Simulation summary

* Y2Sc3N5 [Immm]: PBEsol V/N 12.4 Å³/atom
* Sb2S3 (antimony(III) sulfide) [Pnma], two-dimensional structure, 1 layer: PBE0@PBE calculated lowest direct bandgap 2.556 eV [experimental value: bulk Sb2S3 (Pnma): smallest direct gap = 1.72 eV (single crystal, optical absorption)]
* ordered Cs0.5Rb0.5Cl [P4/mmm], point defect S_Cl, 1 in 16: PBEsol unit cell dimension a 5.640 Å, c-axis length 4.010 Å, average bond length at the dopant site (8 nearest neighbors) 3.473 Å, relative variation of the volume per atom 0.288 %
* CaCo2P2 [I4/mmm]: SevenNet-l3i5 (machine-learned potential) V/N 14.3 Å³/atom
* Cu2WP2Cl2, point defect Nb_W in a sheet, 1 in 4: PBE net spin magnetisation per cell 1 μB, maximum atom-resolved spin moment 0.387 μB
* ordered Cs0.5K0.5CdCl3 [Fm-3m]: MACE-MPA-0 (machine-learned potential) bulk elastic modulus 26 GPa
* CuPt-type Ga0.5In0.5As, (11-20)-oriented surface, 8.3 Å film: optB88-vdW (remark: doubtful: it includes the strain energy of another functional's geometry) surface energy per unit area 0.58 J/m²
* WMo2Si6 [C222], (001) surface, 13.1 Å film: LDA surface energy per unit area 2.27 J/m²
* Sc2CN [P4/mmm], (110)-oriented surface, 4.6 Å film: r²SCAN surface energy per unit area 1.36 J/m²
* In4TeSeS2 [Cm], sheet, 2 layers: rev-vdW-DF2 (remark: doubtful) ionisation energy 5.60 eV
* ZnP2O6 (zinc metaphosphate) [C2/c], (001)-oriented surface, 9.5 Å film: PW91 ionisation energy 7.13 eV
* In4N3Sb [Pmm2]: PBE (remark: doubtful) DOS near EF (about ±0.4 eV) 0.166 states/eV per atom
* ordered Ga0.5In0.5As0.5Sb0.5 [P3m1], (11-20)-oriented surface, 8.7 Å film: PBEsol (remark: doubtful: it includes the strain energy of another functional's geometry) surface energy per unit area 0.49 J/m²
* chalcopyrite magnesium silicon nitride [I-42d], point defect Ga_Mg, 1 in 10: r²SCAN calculated widest gap in the density of states around EF 3.906 eV, calculated energy separation between the highest filled and lowest empty states 0.000 eV [experimental value: undoped MgSiN2 (Pna21): band gap = 5.6 eV (X-ray emission and absorption)]
* ordered Hg0.5Zn0.5O [P3m1], (11-20)-oriented surface, 3.4 Å film: PBE0+D3(BJ) calculated Eg 4.10 eV
* In2Ge2O7 (indium germanate) [Fd-3m]: r²SCAN+D3(BJ) calculated widest gap in the density of states around EF 2.140 eV, calculated energy separation between the highest filled and lowest empty states 2.140 eV [experimental value: In2Ge2O7 (C2/m): band gap = 4.43 eV]
* ordered Zr0.5Ti0.5S2 [P21/m], (010)-oriented surface, 5.5 Å film: r²SCAN (remark: doubtful: it includes the strain energy of another functional's geometry) surface energy per unit area 0.75 J/m²
* CdI2-type tin(IV) selenide, two-dimensional structure, 3 layers: HSEsol electron affinity 5.27 eV [experimental value: SnSe2 (P-3m1): electron affinity = 5.18 eV (n-type)]
* Rb3Ag2AuC6N6 [P-1]: PBE energy of mixing ΔE_mix (reference states: RbAuC2N2 and RbAgC2N2, both in space group R-3) -0.545 meV atom⁻¹
* BiSb3Se3Te3 [Cm], neutral Sb-on-Se antisite (next to 3 Sb), 30-atom cell: PBE0 (remark: doubtful) net spin magnetisation per cell 0.000 μB, maximum atom-resolved spin moment 0.000 μB
* beta-Ga2Se3 [Cc]: PET-MAD-S 1.6+D3(BJ) (machine-learned potential) V/N 24.6 Å³/atom [experimental value: volume = 24.56 Å³/atom (diffraction)]
* AgAl [P-6m2], (11-20)-oriented surface, 7.4 Å film: PET-OMat-S (machine-learned potential) surface energy per unit area 0.83 J/m²
* LiInOTe [Pmm2], point defect Sn_In, 1 in 8: MACE-MPA-0 (machine-learned potential) (remark: doubtful: it relaxed to a cell whose proportions differ from the given one's by over 8%) substitutional energy 0.52 eV
* Pd2PtCo3O6 [C2/m], (100)-oriented surface, 12.7 Å film: LDA E_vac − EF 5.72 eV